Simulation summary

Task: estimate the hybrid DFT (HSE06) result for ordered Ga0.5Al1.5O3 (space group R-3).
Answer: calculated direct band gap 6.99 eV, calculated band gap with SOC 6.93 eV, density 4.68 g/cm³ and decomposition energy (negative if stable) 16 meV atom⁻¹
Measurements on Ga0.5Al1.5O3 (alloy, R-3c) find a band gap of 7.88 eV (film, XPS energy-loss onset).

Q: What does HSEsol give for GaMg8Se3Te6 (space group P1)?
A: The calculated electronic band gap is 0.9 eV.

Q: What does DFT (r2SCAN) give for a (121) slab of Ge4Ti5 (space group Pnma)?
A: The specific surface energy is 1.8 J m⁻².

Q: What does DFT (r2SCAN) give for Cu2Mo4O13 (space group P-1)?
A: The bulk modulus B_0 is 55 GPa.

Task: estimate the DFT (r2SCAN) result for Ag71Al8Ni (space group Pm).
Answer: volume per atom 17 Å^3/atom

Task: estimate the DFT (r2SCAN) result for Ir6LaNd2 (space group Imma).
Answer: volume per atom 19 Å^3/atom

Task: estimate the DFT (r2SCAN) result for BaSc2Se4 (space group Pmmn).
Answer: density 4.40 g/cm³, decomposition energy (negative if stable) 5 meV atom⁻¹ and cohesive energy 5.01 eV/atom

Task: estimate the DFT (r2SCAN) result for Co2ILu2 (space group P63/mmc).
Answer: volume per atom 22 Å^3/atom

Q: What does hybrid DFT (HSE06) give for MgInO(BO3) (space group Pnma)?
A: The calculated electronic band gap is 4.5 eV.

Q: What does r2SCAN+rVV10 give for Cs3Rb3In6Sb4Te8 (space group P-1)?
A: The shear elastic modulus is 6 GPa and the E is 16 GPa.

Q: What does DFT (r2SCAN) give for Ba3LaO12Ru2Ta2 (space group Pn-3m)?
A: The energy gain of noncollinear order over the lowest collinear state is 0.0 meV per magnetic atom, the energy gain of noncollinear order at fixed geometry is 0.0 meV per magnetic atom, the energy gain of noncoplanar order over the lowest coplanar or collinear state is 0.0 meV per magnetic atom, the energy gain of the lowest magnetic state found (collinear or noncollinear) over the trial's own order is 0.0 meV per magnetic atom, the resultant moment per magnetic site with spin orientations relaxed is 0.50 Bohr magnetons and the net magnetization after relaxing the spin orientations is 0.04 T.

Q: What does DFT (r2SCAN) give for O12Ti5Zn2 (space group C2/m)?
A: The bulk modulus B_0 is 191 GPa.